{"compound": "B2 CoFe (110)", "space_group": "Pm-3m", "system": "12.1 Å film", "method": "DFT (PBE)", "density of states within about 0.2 eV of the Fermi energy [states/eV per atom]": 0.646, "DOS spin polarization near EF [%]": -48.00, "largest local spin magnetic moment μ_spin [μB]": 2.885}
{"compound": "CuSnO2", "space_group": "P4mm", "method": "PBE+D3", "density of states within about 0.2 eV of the Fermi energy [states/eV per atom]": 0.467, "Fermi velocity averaged over the Fermi surface [10⁵ m/s]": 3.189}
{"compound": "GeSi2", "space_group": "P3m1", "system": "Bi substituting for Ge (site 1 of 4), 1 in 12", "method": "DFT (PBEsol)", "calculated widest gap in the density of states around EF [eV]": 0.296, "calculated electronic gap between occupied and empty levels [eV]": 0.000}
{"compound": "magnesium zinc oxide (MgZnO2)", "space_group": "C2", "system": "In(Zn) (site 3 of 3), 1 in 9", "method": "DFT (r2SCAN)", "remark": "doubtful: it includes the strain energy of another functional's geometry", "ΔE_sub [eV]": 1.40}
{"compound": "beta-Ge3N4", "space_group": "P63/m", "system": "neutral H interstitial, 28-atom cell, N-rich", "method": "DFT (PBEsol)", "E_f [eV]": 1.46}
{"compound": "InAl2P2As (11-20)", "space_group": "P3m1", "system": "8.0 Å film", "method": "DFT-LDA", "electron affinity [eV]": 4.33}
{"compound": "ZnSe", "space_group": "I-4m2", "system": "neutral O interstitial, under +1.2% of biaxial strain in the (001) plane, 32-atom cell, Se-rich", "method": "MACE-MPA-0 (machine-learned potential)", "E_f [eV]": 0.01}
{"compound": "zirconium tantalum carbide (ZrTa2C3)", "space_group": "P-3m1", "system": "(10-10) facet, 8.3 Å film", "method": "DFT (PBEsol)", "average nearest-neighbor distance [Å]": 2.088, "height difference between the highest and lowest nuclei in the film [Å]": 7.035, "closest atom–atom distance [Å]": 1.995}
{"compound": "antifluorite Li2S", "system": "Zn(Li), 1 in 32", "method": "DFT (r2SCAN)", "cell length a [Å]": 5.719, "average distance from the dopant site to its 4 nearest neighbors [Å]": 2.604, "change in average atomic volume [%]": 1.514}
{"compound": "copper tin sulfide (Cu2SnS3)", "space_group": "Cc", "system": "(010) facet, 5.7 Å film", "method": "DFT-LDA", "remark": "doubtful: it includes the strain energy of another functional's geometry", "surface energy per unit area [J m-2]": 0.70}
{"compound": "PdSe2", "space_group": "Pa-3", "system": "(110) surface, 9.0 Å film", "method": "DFT (PBEsol)", "average nearest-neighbor distance [Å]": 2.429, "height difference between the highest and lowest nuclei in the film [Å]": 8.512, "closest atom–atom distance [Å]": 2.354}
{"compound": "vacancy-ordered double perovskite Rb2PtBr6", "system": "Br(i)^×, 36-atom cell, from the pure elements", "method": "DFT (PBE)", "E_f [eV]": 1.07}
{"compound": "Sn2SSe3", "space_group": "P3m1", "system": "V(S)^×, 24-atom cell, from the pure elements", "method": "r²SCAN+rVV10", "remark": "doubtful: it includes the strain energy of another functional's geometry", "E_f [eV]": 1.85}
{"compound": "Al2GaP2As", "space_group": "P3m1", "system": "V(Ga)^×, 24-atom cell, from the pure elements", "method": "rSCAN", "remark": "doubtful: it includes the strain energy of another functional's geometry", "E_f [eV]": 4.07}
{"compound": "intermetallic Cs2Rb2Au7Sn2", "space_group": "R3m", "method": "PBEsol+D3(BJ)", "remark": "doubtful: it includes the strain energy of another functional's geometry", "enthalpy of mixing ΔH_mix from the R-3m end members Cs4Au7Sn2 and Rb4Au7Sn2 [meV atom⁻¹]": 0.424}
{"compound": "WMoS4", "space_group": "Cm", "method": "PBE+D3(BJ)", "remark": "doubtful", "CBM effective mass [mₑ]": 0.71}
{"compound": "geikielite (MgTiO3)", "space_group": "R-3", "system": "(11-20) surface, 5.1 Å film", "method": "DFT (PBEsol)", "electron affinity [eV]": 3.53}
{"compound": "Ga2TeSe", "space_group": "P6_3mc", "system": "Ge(Ga) (next to 1 Ga and 3 Te), 1 in 16", "method": "PBEsol+D3(BJ)", "remark": "doubtful: it includes the strain energy of another functional's geometry", "ΔE_sub [eV]": 0.92}
{"compound": "AlB3Sb4", "space_group": "P-43m", "method": "DFT (PBE)", "mean atomic volume [Å^3/atom]": 21.2}
{"compound": "C15 ZrZn2", "space_group": "Fd-3m", "system": "Ti substituting for Zr, 1 in 8", "method": "DFT (PBEsol)", "ΔE_sub [eV]": 0.40}
{"compound": "Cd2SeTe (11-20)", "space_group": "R3m", "system": "6.8 Å film", "method": "optB88-vdW", "electron affinity [eV]": 4.04}
{"compound": "gallium arsenide (GaAs)", "system": "Pb(Ga), 1 in 16", "method": "DFT (r2SCAN)", "remark": "doubtful: it includes the strain energy of another functional's geometry", "ΔE_sub [eV]": 1.99}
{"compound": "Zr2NbCN2", "space_group": "Imm2", "system": "Cl substituting for N (site 2 of 2), 1 in 10", "method": "DFT (PBEsol)", "remark": "doubtful: it relaxed to a cell whose proportions differ from the given one's by over 8%", "density of states within about 0.4 eV of the Fermi energy [states/eV per atom]": 0.368}
{"compound": "ScGeSbTe4", "space_group": "R3m", "method": "rev-vdW-DF2", "cell length a [Å]": 4.184, "c lattice constant [Å]": 41.51}
{"compound": "intermetallic Ti2TaAl3", "space_group": "Pmmm", "method": "EAM (force field)", "remark": "doubtful: it relaxed to a cell whose proportions differ from the given one's by over 8%", "lowest Γ-point phonon frequency excluding acoustic modes (imaginary reported as negative) [cm⁻¹]": -62.87}
{"compound": "monoclinic NaOH", "space_group": "P21/m", "system": "(010) surface, 8.4 Å film", "method": "DFT (r2SCAN)", "electron affinity [eV]": 1.13}
{"compound": "indium gallium aluminum nitride (In2GaAl3N6)", "space_group": "Cm", "method": "MACE-MPA-0 (machine-learned potential)", "isotropic shear modulus μ (Hill approximation) [GPa]": 84.84, "E_VRH [GPa]": 216.1}
{"compound": "intermetallic Au4Cu (10-11)", "space_group": "R-3m", "system": "10.1 Å film", "method": "SevenNet-l3i5 (machine-learned potential)", "surface energy per unit area [J m-2]": 0.89, "experiment": "Cu0.2Au0.8 (alloy): mean surface energy = 1.14 J/m² (1123 K)"}
{"compound": "MgTa2O6", "space_group": "Pmn21", "method": "DFT (PBEsol)", "calculated minimum direct band gap [eV]": 3.210, "experiment": "MgTa2O6 (P42/mnm): band gap = 4.28 eV (absorption edge in optical transmission)"}
{"compound": "cadmium zinc selenide (CdZnSe2)", "space_group": "Cm", "system": "(010) facet, 4.1 Å film", "method": "PET-OMAD-S+D3(BJ) (machine-learned potential)", "surface energy per unit area [J m-2]": 0.50}
{"compound": "SbBr3", "space_group": "R-3", "system": "Cd substituting for Sb, 1 in 8", "method": "r²SCAN+D3(BJ)", "cell length a [Å]": 7.012, "c lattice constant [Å]": 19.00, "average distance from the dopant site to its 6 nearest neighbors [Å]": 2.780, "change in average atomic volume [%]": -5.191}
{"compound": "indium aluminum gallium nitride (In3Al2GaN6)", "space_group": "Cm", "system": "Al(In)^× (site 1 of 2), 36-atom cell, from the pure elements", "method": "PET-OMat-S (machine-learned potential)", "E_f [eV]": -3.18}